Simulation summary

Formula; Symmetry; System; Method; Computed band gap [eV]; lab value
Sc3Ir2In3; P-62m; -; HSE06; 0.00; -
MgHg2SSe2; P3m1; -; HSE06; 0.00; -
In2Ga5Sb7; R3m; -; HSE06; 0.29; -
TlInS; Cmcm; at the lattice parameters of KInS; HISS; 0.00; -
Ta5TiN6; Imm2; -; HSE06; 0.00; -
MgIn2SiO6; R-3; -; LDA; 2.34; -
rubidium azide; I4/mcm; at the lattice parameters of CsN3; HISS+SOC; 5.73; -
CuAu3F8; C2/m; -; HSE06+D3(BJ); 2.37; -
Na2BeGeSe3S; P1; ε_biax = -0.75% in the (001) plane; DD-RSH-CAM; 3.83; -
Y2LuGaO; P4/mmm; at a pressure of 15 GPa; TASK; 0.00; -
Ti3AuZn2; P4mm; -; PBEsol; 0.00; -
tin monosulfide; P3m1; ε_biax = -0.75% in the (0001) plane; LDA (VWN); 0.20; unstrained SnS (alpha-SnS, orthorhombic Pnma): band gap = 1.05 eV
silicon arsenide; I4mm; -; HISS; 0.00; SiAs (C2/m): band gap = 1.45 eV (powder, diffuse reflectance)
Sc2In2AlN5; C2/m; -; HSE06; 2.69; -
La3InO; P4/mmm; -; WC; 0.00; La3InO (perovskite, Pm-3m): band gap = 0 eV (a metal, no gap)
rutile tin dioxide; -; ε_biax = -1% in the (100) plane; HSE06; 2.92; unstrained SnO2 (P42/mnm): band gap = 3.6 eV (300 K, optical)